Computed values

Formula & Symmetry & Case & observed & Method & Result \\
\hline
tetragonal Sn$_{3}$NiCa & I4mm & - & - & DFT-r2SCAN & DOS near E$_{F}$ (about ±0.2 eV) 0.303 states/eV per atom; orientationally averaged unscreened plasma frequency 4.213 eV; basal-plane Drude plasma energy ħω_p 4.384 eV; c-axis unscreened plasma energy 3.846 eV; direction-averaged resistivity scaling figure of merit (ρ$_{0λ}$) 20.95 10⁻¹⁶ Ω m²; basal-plane ρλ 20.12 10⁻¹⁶ Ω m² \\
tetragonal BiBaLi$_{2}$P & I4mm & - & - & SOGGA & DOS near E$_{F}$ (about ±0.2 eV) 0.212 states/eV per atom \\
tetragonal Au$_{2}$BaP$_{4}$ & I4/mmm & - & - & AM05 & DOS near E$_{F}$ (about ±0.2 eV) 0.384 states/eV per atom \\
trigonal nickel diselenide & P$\bar{3}$m1 & +1.2% biaxial strain in the (0001) plane & - & r2SCAN+D3(BJ) & DOS near E$_{F}$ (about ±0.2 eV) 0.444 states/eV per atom; average Fermi velocity 4.937 10⁵ m/s; ΔE vs. the undeformed cell 3.166 meV atom⁻¹; mean in-plane stress (negative in compression) 2.280 GPa \\
La3Sn & Pm-3m & - & - & AM05 & DOS near E$_{F}$ (about ±0.2 eV) 1.302 states/eV per atom \\
Sc3Co2Ga & P4/mmm & -3.6% uniaxial strain along [001] & - & WC & DOS near E$_{F}$ (about ±0.2 eV) 0.497 states/eV per atom; spin polarization near the Fermi level 26.90 %; maximum local spin moment 0.665 Bohr magnetons \\
beta-niobium subcarbide & - & - & - & DFT-r2SCAN & DOS near E$_{F}$ (about ±0.2 eV) 0.421 states/eV per atom; relative energy vs. the P$\bar{3}$m1 polymorph 10.60 meV atom⁻¹ \\
orthorhombic LaBaSi$_{2}$ & Cmcm & - & - & DFT-HSE06 & DOS near E$_{F}$ (about ±0.2 eV) 0.519 states/eV per atom \\
Cu2Sb-type MnAlGe & P4/nmm & +2% uniaxial strain along [001], other dimensions held & unstrained MnAlGe (P4/nmm): ordered moment = 1.4 μB (powder, for Mn, neutron diffraction) & PBEsol+SOC & DOS near E$_{F}$ (about ±0.2 eV) 0.412 states/eV per atom; maximum local spin moment 2.208 Bohr magnetons; maximum absolute m$_{orb}$ over all atomic sites 0.023 Bohr magnetons \\
PdAg3 & I4/mmm & - & - & DFT-r2SCAN & DOS near E$_{F}$ (about ±0.2 eV) 0.260 states/eV per atom; orientationally averaged unscreened plasma frequency 7.431 eV; basal-plane Drude plasma energy ħω_p 7.259 eV; c-axis unscreened plasma energy 7.762 eV; direction-averaged resistivity scaling figure of merit (ρ$_{0λ}$) 10.60 10⁻¹⁶ Ω m²; basal-plane ρλ 11.05 10⁻¹⁶ Ω m² \\
orthorhombic IrAgNiCo & Pmm2 & on the lattice of CoNiAgCu & - & DFT-HSE06 & DOS near E$_{F}$ (about ±0.2 eV) 0.332 states/eV per atom; spin polarization near the Fermi level -9.98 %; maximum local spin moment 2.318 Bohr magnetons \\
orthorhombic Ti$_{2}$VHfN$_{4}$ & Pmm2 & - & - & DFT-HSE06 & DOS near E$_{F}$ (about ±0.2 eV) 0.396 states/eV per atom \\